Calculated properties

With mTASK, we obtain for the AlZrMg (10-10) surface in P-62m (13.6 Å thick film) a WF of 3.53 eV.

Calculations on the AgPd3 (111) surface in Pm-3m (11.3 Å thick film) with rMS-RPBEl yield a WF of 4.87 eV.

With HSE, we obtain for the Ga2Os (001) surface in Fddd (4.3 Å thick film) (remark: doubtful: the k-mesh, or the interpolation on it, may be too coarse) a WF of 4.69 eV.

Calculations on the GaCu4Y5 (110) surface in P4/mmm (9.7 Å thick film) with GGA-PBEsol yield a WF of 3.35 eV.

With GGA-PBEsol, we obtain for the Ni2Pt2Fe (11-20) surface in R3m (8.0 Å thick film) a WF of 4.93 eV.

With r²SCAN, we obtain for the AgMo6 (100) surface in Fmmm (7.8 Å thick film) a WF of 3.97 eV.

Calculations on the MnSe (11-20) surface in P63/mmc (9.4 Å thick film) with r²SCAN (remark: not the ground state) yield a WF of 4.65 eV.

With GGA-PBEsol, we obtain for the NiCs2Po2 (010) surface in Immm (12.6 Å thick film) a WF of 3.34 eV.

With HSE, we obtain for the Rh2CrTe4 (001) surface in C2/m (5.9 Å thick film) a WF of 4.91 eV.

With r2SCAN+D3(BJ)-ATM, we obtain for the RhMgSi2 (010) surface in Cmcm (8.9 Å thick film) a WF of 3.55 eV.

Calculations on the Y2C (001) surface in Fd-3m (12.8 Å thick film) with MS0 yield a WF of 2.83 eV. As measured, Y2C (R-3m) has a work function of 2.9 eV (polycrystal, photoelectron spectroscopy).

With HSEsol, we obtain for the Pd8Rh (110) surface in I4/mmm (11.6 Å thick film) a WF of 5.21 eV.